With DFT (r2SCAN), we obtain for HfZrTa4Nb6N12 in Cm a computed band gap E_g of 0.00 eV.
Calculations on the (11-20) surface of PbSnSeTe in R3m (4.5 Å film) with HSE06@PBE yield an electron affinity χ of 3.42 eV.
Calculations on neutral Hf_i in t-hafnium(IV) oxide (O-rich limit, 24-atom supercell) with SevenNet-l3i5 (machine-learned potential) yield an E_f of 16.43 eV.
Calculations on neutral V_N (site 1 of 3) in C3Hf4N3Nb2 in Pm (supercell of 24 atoms) with DFT (PBE) yield a mean density of states in a window of roughly ±0.4 eV centred on E_F of 0.285 states/eV per atom.
With DFT (PBEsol), we obtain for CN2Nb3 in Amm2 a mean density of states in a window of roughly ±0.2 eV centred on E_F of 0.260 states/eV per atom.
With DFT (PBE), we obtain for a (100)-oriented surface of orthorhombic nickel monogermanide (film thickness 8.1 Å) a surface energy σ of 1.70 J m-2.
With DFT (PBEsol), we obtain for thorium digermanide (ThGe2) in I4_1/amd an atomic volume of 22.2 Å3/atom.
Calculations on GaInO6Sc2 in R3 with DFT (PBE) yield a computed max. energy gap near E_F of 3.128 eV and a computed energy gap between occupied and unoccupied states of 3.128 eV.
With DFT (PBE), we obtain for a neutral Cl-on-Br antisite in K2BrCl in P4/mmm (32-atom cell) a computed max. energy gap near E_F of 4.499 eV and a computed energy gap between occupied and unoccupied states of 4.499 eV.
Calculations on O6RuSr2Zr in I4/m with SevenNet-0 (machine-learned potential) yield a formation energy per atom of -2.53 eV atom⁻¹.
Calculations on neutral V_Cd (site 2 of 2) in Cd2Te3Zn in P3m1 (supercell of 24 atoms) with DFT (PBE) yield a mean outward relaxation of the nearest neighbours around the defect of -0.234 Å and a maximum displacement of a host atom from its unrelaxed position of 0.242 Å.
Calculations on a (110) film of PdIn (about 14 Å thick, with Mg for the outermost In) with DFT (PBEsol) yield a work function Φ of 4.37 eV.
As measured, Ag2F (P-3m1) has a volume of 14.56 Å³/atom (diffraction). With DFT (r2SCAN), we obtain for silver subfluoride (Ag2F) in P-3m1 an atomic volume of 14.8 Å3/atom.
With r2SCAN+D3(BJ), we obtain for a (100)-oriented surface of In4K in I4/mmm (film thickness 9.9 Å) (remark: doubtful: it includes the strain energy of another functional's geometry) a surface energy σ of 0.59 J m-2.
With DFT (PBEsol), we obtain for NbSi6W2 in C2/m (remark: doubtful: it includes the strain energy of another functional's geometry) a formation energy per atom of -0.49 eV atom⁻¹.
With DFT-LDA, we obtain for Al3As2Sb in P3m1 (remark: doubtful: it includes the strain energy of another functional's geometry) a formation energy per atom of -0.34 eV atom⁻¹.
With DFT (PBE), we obtain for a (10-10)-oriented surface of hexagonal iron monogermanide in P6/mmm (film thickness 14.3 Å) a magnetic moment of 0.78 μB per atom.
Calculations on MnFe in Pm-3m with MEAM (force field) yield an atomic volume of 12.0 Å3/atom.
Experiment gives CaFe2As2 (122-type iron arsenide, I4/mmm) a work function of 2.7 eV ((001) face, photoemission spectroscopy). Calculations on a (101)-oriented surface of collapsed tetragonal calcium iron arsenide in I4/mmm (film thickness 11.0 Å) with DFT (PBE) (remark: doubtful) yield a work function Φ of 4.57 eV.
Experiment gives the (110) surface of InAs (F-43m) an ionisation energy of 5.31 eV (single crystal, (110) face, 2.5e+15 carriers per cm³, 300 K, photoelectric emission). With hybrid DFT (HSE06), we obtain for a (110)-oriented surface of zinc-blende indium monoarsenide in F-43m (film thickness 4.3 Å) a valence band maximum below the vacuum level of 5.48 eV.
With DFT-LDA, we obtain for ZnGeO3 in C2/c (remark: doubtful: it includes the strain energy of another functional's geometry) a formation energy per atom of -1.83 eV atom⁻¹.
Calculations on a (110)-oriented surface of In2N5Sc3 in I4/mmm (film thickness 6.9 Å) with PET-MAD-S 1.6 (machine-learned potential) yield a surface energy σ of 1.18 J m-2.
Calculations on CdK4P2 in R-3m with r2SCAN+D3(BJ)-ATM yield a formation energy per atom of -0.47 eV atom⁻¹.
Calculations on a (110)-oriented surface of antifluorite disodium selenide (film thickness 9.7 Å) with DFT (r2SCAN) yield an electron affinity χ of 2.19 eV.